When wurtzite-derived BeSiN2 is calculated with r2SCAN+rVV10, the bulk elastic modulus is 238 GPa.
We ran r2SCANh on monoclinic TiMgLu2O6 (space group P2_1/c, monoclinic) and found that its calculated E_g (direct) is 4.87 eV, its ρ_calc is 7.91 g/cm³ and its energy relative to the most stable decomposition products is -4 meV/atom.
When cubic Au4NdSb12 (space group Im-3, cubic) is calculated with r²SCAN, the bulk elastic modulus is 68 GPa.
We ran r²SCAN on tetragonal CoUAs2 (space group P4/nmm, tetragonal) and found that its atomic volume is 18 A^3/atom. Measurements on CoUAs2 (P4/nmm) find a volume of 17.95 Å³/atom (diffraction).
We ran r²SCAN on rhombohedral GdLiTe2 (space group R-3m, rhombohedral) and found that its site magnetic moment (max.) is 7.03 Bohr magnetons, its spontaneous magnetization is 0.00 T and its energy gain of the FM state over the most stable alternative spin configuration is -1 meV per magnetic atom.
We ran GGA-PBE on tetragonal Ti3Sr4O10 (space group I4/mmm, tetragonal) and found that its magnetic moment is 0.0 Bohr magnetons per atom.
We ran r²SCAN on tetragonal CoCaPH (space group P4/nmm, tetragonal) and found that its enthalpy of formation is -0.8 eV per atom.
When monoclinic Al3PSe3 (space group Pc, monoclinic) is calculated with r²SCAN, the enthalpy of formation is -0.9 eV per atom.
When monoclinic VKO3 (space group P2_1, monoclinic) is calculated with G₀W₀@r2SCAN, the calculated E_g,dir − E_g (G0W0, no excitonic effects) is 0.10 eV.
We ran the learned potential PET-OMATPES, at its own relaxed structure and not DFT's on orthorhombic CoCuKS3 (space group Cmcm, orthorhombic) and found that its MLIP-relaxed volume is 18.82 A^3/atom, its MLFF-predicted E_form after MLFF relaxation is -0.581 eV per atom and its ΔE_MLIP vs. competing phases (all phases MLIP-relaxed) is 136 meV/atom.
When rhombohedral NiLa4BaSe4 (space group R-3m, rhombohedral) is calculated with r2SCAN+rVV10, the atomic volume is 29 A^3/atom.
When K2HgSnPo4 (space group I-42m) is calculated with r2SCAN+rVV10, the magnetic moment is 0.0 Bohr magnetons per atom.
We ran r²SCAN on monoclinic TcO5S (space group C2/c, monoclinic) and found that its magnetic moment is 0.0 Bohr magnetons per atom.
When rhombohedral FeNiLa2O6 (space group R-3, rhombohedral) is calculated with r2SCAN+U, the ρ_calc is 6.88 g/cm³, the energy relative to the most stable decomposition products is 11 meV/atom and the density of states at the Fermi level is 0.12 per eV per atom.
We ran r²SCAN on Pt2BeAl (space group P4/mmm) and found that its ρ_calc is 13.78 g/cm³, its energy relative to the most stable decomposition products is 57 meV/atom, its cohesive energy (E_coh) is 5.57 eV per atom and its density of states at the Fermi level is 0.25 per eV per atom.
We ran r2SCAN+rVV10 on triclinic V2TlF7 (space group P-1, triclinic) and found that its site magnetic moment (max.) is 1.61 Bohr magnetons, its spontaneous magnetization is 0.00 T and its energy gain of the FM state over the most stable alternative spin configuration is -7 meV per magnetic atom.
When tetragonal OsKCs2O5F (space group P4mm, tetragonal) is calculated with r²SCAN, the atomic volume is 20 A^3/atom.
We ran r2SCAN+rVV10 on cubic GaCsF3 (space group Fm-3m, cubic) and found that its magnetic moment is 0.0 Bohr magnetons per atom.
We ran HSE on orthorhombic CdPb2Cl6 (space group Pmc2_1, orthorhombic) and found that its calculated energy band gap is 3.5 eV.
We ran r2SCAN+U on orthorhombic CrLi2O3 (space group Fddd, orthorhombic) and found that its ρ_calc is 3.78 g/cm³ and its energy relative to the most stable decomposition products is 17 meV/atom.
When orthorhombic Pb3PtNa2 (space group Cmcm, orthorhombic) is calculated with r²SCAN, the enthalpy of formation is -0.3 eV per atom.
We ran r2SCAN+U on tetragonal Pd2NiF6 (space group P4_2/mnm, tetragonal) and found that its magnetic moment is 0.0 Bohr magnetons per atom.
We ran r²SCAN on trigonal Be2LuC2 (space group P-3m1, trigonal) and found that its magnetic moment is 0.0 Bohr magnetons per atom.
When hexagonal BiAgS2 (space group P6_3/mmc, hexagonal) is calculated with r2SCAN+D4, the enthalpy of formation is -0.3 eV per atom. When BiAgS2 (phase not stated) is measured, the formation enthalpy is -118.6 kJ/mol (298 K, EMF).